Task: estimate the WC result for L11 NiCu.
Answer: mean Fermi velocity 3.367 10⁵ m/s

Task: estimate the PET-OMat-S (machine-learned potential) result for Ni2Si [Fm-3m].
Answer: volume 12.5 Å³/atom
When Ni2Si (P63/mmc) is measured, the volume is 10.22 Å³/atom (diffraction).

Q: What does PBEsol give for ordered CuBr0.5I0.5 [P3m1]?
A: The energy of formation is -0.28 eV/atom.

Q: What does revPBE give for ZnSnN2 [P-4m2] (remark: doubtful: it includes the strain energy of another functional's geometry)?
A: The energy of formation is 0.18 eV/atom.

Task: estimate the EAM (force field) result for C14 TiFe2 (+3.6% uniaxial strain along [0001]).
Answer: energy relative to the unstrained cell 11.76 meV/atom and uniaxial stress, positive in tension 7.828 GPa

Q: What does PBEsol give for PtNi3Al4 [P4/mmm] (-1% biaxial strain in the (100) plane)?
A: The density of states within about 0.2 eV of the Fermi level is 0.393 states/eV per atom.

Q: What does optB88-vdW give for MoReS2Se2 [Cm] (+2% biaxial strain in the (100) plane)?
A: The density of states within about 0.2 eV of the Fermi level is 0.482 states/eV per atom.

Task: estimate the PBE result for Pb3ZrTi2O9 [P4mm] (-2% biaxial strain in the (001) plane).
Answer: calculated band gap 1.54 eV

Q: What does PBEsol give for Al6WO12 [R-3]?
A: The lattice constant a is 8.623 Å, the lattice constant c is 8.056 Å, the density is 5.163 g/cm³ and the mean distance to the nearest neighbour is 1.871 Å.

Q: What does mBJ give for GaAlO3 [Cm] (-1% biaxial strain in the (001) plane)?
A: The hole mass (harmonic mean over directions) is 3.711 m_e.

Q: What does PBE0@PBE give for InGaAl2O6 [Cm]?
A: The calculated smallest direct gap is 5.324 eV.

Task: estimate the MACE-MPA-0 (machine-learned potential) result for ordered Ta0.75Nb0.25C [Cmmm].
Answer: energy of formation -0.62 eV/atom

Q: What does PET-MAD-S 1.6+D3(BJ) (machine-learned potential) give for In4GaPSb4 [Cm]?
A: The bulk modulus is 49 GPa.

Task: estimate the SevenNet-0 (machine-learned potential) result for AgCrS2 [R3m] (-0.75% uniaxial strain along [1-100]).
Answer: volume 18.5 Å³/atom
In the lab, unstrained AgCrS2 (R3m) shows a volume of 17.93 Å³/atom (4 K, diffraction).

Q: What does PBE give for ordered TaSi0.5Ge0.5 [Pmm2] (+1% uniaxial strain along [010])?
A: The volume is 16.6 Å³/atom.

Task: estimate the PBEsol result for ilmenite LiNbO3 (+2.4% biaxial strain in the (10-10) plane, other dimensions held).
Answer: calculated band gap 3.88 eV
As measured, unstrained LiNbO3 (R3c) has an optical gap of 3.79 eV.

Q: What does PBE give for tausonite (SrTiO3) (+2% biaxial strain in the (111) plane)?
A: The lowest optical phonon at the zone centre (negative if imaginary) is -194.2 cm⁻¹, the mean electronic relative permittivity is 6.438 and the long-wavelength refractive index (mean over directions) is 2.537.
Experimentally, unstrained SrTiO3 (Pm-3m) has a refractive index of 2.49 (average index). Experimentally, unstrained SrTiO3 (perovskite, Pm-3m) has an electronic permittivity of 5.2.

Task: estimate the LDA result for TiZn2 [Fd-3m] (started as R32) (remark: doubtful: it includes the strain energy of another functional's geometry).
Answer: energy of formation -0.22 eV/atom

Q: What does PBEsol give for PtCu [P-6m2]?
A: The volume is 13.5 Å³/atom.

Q: What does PBEsol give for MgW [Cmmm]?
A: The density of states within about 0.2 eV of the Fermi level is 0.554 states/eV per atom and the mean Fermi velocity is 5.075 10⁵ m/s.

Task: estimate the MACE-MPA-0 (machine-learned potential) result for Ba2TiO4 [I4/mmm].
Answer: volume 15.7 Å³/atom
Experimentally, Ba2TiO4 (P21/c) has a volume of 17.65 Å³/atom (diffraction).

Task: estimate the SevenNet-l3i5 (machine-learned potential) result for HfPtSi [Pnma].
Answer: volume 16.3 Å³/atom
When it is measured, the volume is 15.91 Å³/atom (diffraction).

Task: estimate the PBE result for PdSe [P42/m].
Answer: lattice constant a 6.838 Å, lattice constant c 7.010 Å, density 7.513 g/cm³, mean distance to the nearest neighbour 2.469 Å and shortest distance from Pd to another atom 2.460 Å
When it is measured, a = 6.733 Å (B34, PdS type) and the density is 7.8 g/cm³.

Q: What does PBE0@PBE give for SrH2 [Pnma] (on the lattice of BaH2)?
A: The calculated band gap is 4.80 eV.

Task: estimate the PBEsol result for FeIr [R-3m] (-1.5% biaxial strain in the (0001) plane) (remark: doubtful: the average over energy may be far from the value at the Fermi level itself, and can even change the other way).
Answer: density of states within about 0.4 eV of the Fermi level 0.899 states/eV per atom

Task: estimate the optB88-vdW result for Ru2PtNi [P2/m] (at 12 GPa).
Answer: density of states within about 0.2 eV of the Fermi level 1.486 states/eV per atom and mean Fermi velocity 3.145 10⁵ m/s

Task: estimate the LDA result for LiBS2 [P3m1] (-1% uniaxial strain along [0001]).
Answer: hole mass (harmonic mean over directions) 0.882 m_e, energy relative to the unstrained cell 0.660 meV/atom and uniaxial stress, positive in tension -1.334 GPa

Task: estimate the rev-vdW-DF2 result for MnBr2 [C2/m] (at 1.5 GPa).
Answer: lattice constant a 6.538 Å, lattice constant b 3.776 Å, lattice constant c 6.005 Å, density 4.811 g/cm³, mean distance to the nearest neighbour 2.653 Å and shortest distance from Br to its first shell of neighbours 2.653 Å
When MnBr2 (P-3m1) at ambient pressure is measured, the density is 4.38 g/cm³ (given as specific gravity).

Q: What does PBE+D3(BJ) give for W2MoS3Se3 [Cm] (+0.8% biaxial strain in the (001) plane)?
A: The volume is 18.9 Å³/atom.

Q: What does GW (G0W0 from PBE) give for Pb2HfTiO6 [Fm-3m] (+2.25% biaxial strain in the (001) plane)?
A: The calculated smallest direct gap is 2.545 eV.

Task: estimate the LAK result for Sc2GaN3 [P-3m1].
Answer: volume 11.0 Å³/atom

Task: estimate the r2SCAN+rVV10 result for ScGaSe2Te [R3m].
Answer: calculated smallest direct gap 1.492 eV